First-principles data

1. NbAsO5 (P4/nmm, no. 129): DFT (PBE) conduction-band effective mass 0.50 m0
2. ilmenite LiNbO3(0001) slab, t_film = 14.2 Å: MACE-MPA-0 (machine-learned potential) surface formation energy 0.36 J/m²
3. Sn4Ge3 (C2/m), (001) surface, 12.3 Å film: DFT (PBE) density of states within about 0.2 eV of the Fermi energy 0.436 states/eV per atom
4. WMo2(10-10) slab (P-3m1, no. 164), t_film = 15.4 Å: DFT-LDA electron work function 4.02 eV
5. YScAlN3(11-20) slab (P3m1, no. 156), t_film = 9.5 Å: DFT (PBE) E_vac − E_CBM 1.98 eV
6. Sb4SeTe5 (P2/m, no. 10): MACE-MPA-0+D3(BJ) (machine-learned potential) volume per atom 30.6 Å³/atom
7. SnGe2S3(11-20) slab (P3m1, no. 156), t_film = 3.8 Å: DFT-LDA E_vac − E_CBM 4.18 eV
8. Cd2SSe (Pmn21), (100) surface, 6.3 Å film: DFT-LDA calculated band gap 1.79 eV
9. B3P2Sb(11-20) slab (P3m1, no. 156), t_film = 10.2 Å: r2SCAN+D3(BJ) E_vac − E_CBM 4.73 eV
10. BiLaO3 (R3c, no. 161): DFT (PBE) E_form -2.32 eV atom⁻¹
11. GeSiO4 (P-421m, no. 113): MACE-MPA-0 (machine-learned potential) E_form -2.27 eV atom⁻¹
12. Rb4PCl (Pmn21, no. 31): DFT (PBEsol) (remark: without LO-TO splitting) highest Γ-point phonon frequency 170 1/cm
13. HfCl4 (P2/c): MACE-MPA-0+D3(BJ) (machine-learned potential) volume per atom 27.8 Å³/atom; vs lab value: volume = 27.35 Å³/atom (diffraction)
14. BiSb3Te6 (Cm, no. 8), sheet, 2-layer: HSEsol E_vac − E_CBM 4.35 eV
15. Pd, (111) film, around 13 angstroms thick, outermost palladium swapped out for gold: DFT (PBEsol) density of states within about 0.2 eV of the Fermi energy 1.345 states/eV per atom
16. β′-AgZn (Pm-3m): vdW-DF2 (remark: doubtful) density of states within about 0.4 eV of the Fermi energy 0.229 states/eV per atom
17. L10 CoNi (P4/mmm, no. 123), Fe atom occupying a Ni lattice site (Fe_Ni), 6.25% Fe substitution: DFT (PBEsol) density of states within about 0.4 eV of the Fermi energy 1.156 states/eV per atom, spin polarization P close to the Fermi level -67.47 %, net spin magnetic moment per cell 39.08 μ_B, highest spin magnetic moment among all atomic sites 2.496 μ_B
18. V2AlC MAX phase (P63/mmc), (11-20) surface, 7.2 Å film: PET-OMat-S (machine-learned potential) surface formation energy 2.83 J/m²
19. GeSi2N4 (P21/m, no. 11): HSE06@PBE calculated band gap 5.21 eV
20. In4PAs3 (I-42m, no. 121), neutral As-on-P antisite (As_P), 32-atom supercell, referenced to the pure elements: PET-OMAD-S (machine-learned potential) formation energy 0.02 eV
21. Si2CGe(11-20) slab (P3m1, no. 156), t_film = 3.4 Å: DFT (PBE) (remark: doubtful: it includes the strain energy of another functional's geometry) surface formation energy 0.32 J/m²
22. Na2ThF6(10-10) slab (P-62m, no. 189), t_film = 20.7 Å: DFT (PBEsol) E_vac − E_CBM 1.33 eV
23. rock-salt MnO(110) slab (Fm-3m, no. 225), t_film = 6.3 Å: PET-OMat-S (machine-learned potential) (remark: not the ground state) surface formation energy 1.31 J/m²
24. Hf3Ni2Si3 (Cmcm, no. 63): DFT (PBEsol) volume per atom 14.9 Å³/atom; vs lab value: volume = 15.35 Å³/atom (diffraction)